PtCo in P-3m1, No. 164, +0.5% biaxial strain parallel to (0001) by LAK -> volume 14.3 Å³ per atom [expt.: unstrained PtCo (P4/mmm): volume 13.34 Å³/atom (diffraction)]